Computed values

formula & symmetry & system & method & remark & atomic volume [Å³/atom] & lab value \\
\hline
Pt$_{5}$NiGe$_{2}$Si$_{2}$ & No. 8 & -2% equibiaxial strain in (001) & SevenNet-l3i5 (machine-learned potential) & - & 15.2 & - \\
rhombohedral ScF$_{3}$ & No. 167 & - & r2SCAN meta-GGA & doubtful & 16.4 & ScF3 (Pm-3m): volume = 16.15 Å³/atom (300 K, diffraction) \\
CsCl-type OsZr & - & - & MACE-MPA-0 (machine-learned potential) & - & 17.8 & volume = 17.37 Å³/atom (diffraction) \\
ZrWMo$_{2}$N$_{4}$ & No. 164 & -1% equibiaxial strain in (11$\bar{2}$0) & DFT (PBE) & - & 10.5 & - \\
AgSbTi2O6 & R3 & -0.75% biaxial strain in the (0001) plane & DFT (PBE) & - & 13.6 & - \\
NbWS$_{2}$Se$_{2}$ & No. 156 & - & PBE+D3(BJ) & - & 19.3 & - \\
SrPbZr$_{2}$O$_{6}$ & No. 25 & - & DFT (PBE) & - & 14.7 & - \\
LiSc & No. 129 & P4/nmm ordering, 17% unlike pairs & DFT (PBEsol) & - & 22.0 & - \\
InGa$_{2}$AlSb$_{4}$ & No. 6 & - & DFT-LDA & - & 29.5 & - \\
TaW$_{2}$MoS$_{8}$ & No. 25 & uniaxial strain ε = -1% along [100] & GFN1-xTB (tight binding) & - & 16.8 & - \\
Cu & No. 225 & - & DFT (PBE) & - & 11.9 & volume = 11.79 Å³/atom (293 K, diffraction) \\
CuPt-ordered InAlP$_{2}$ & - & - & DFT (PBEsol) & - & 22.8 & - \\
Ni$_{3}$AgCu$_{2}$Sn$_{2}$ & No. 65 & +0.8% equibiaxial strain in (100) & DFT (PBE) & - & 14.6 & - \\
SiGe & No. 186 & - & DFT (PBE) & - & 21.9 & - \\
PbBi & No. 123 & - & DFT (PBEsol) & - & 30.4 & - \\
Mg$_{4}$STe$_{3}$ & No. 115 & -0.75% equibiaxial strain in (001) & DFT (PBEsol) & - & 30.1 & - \\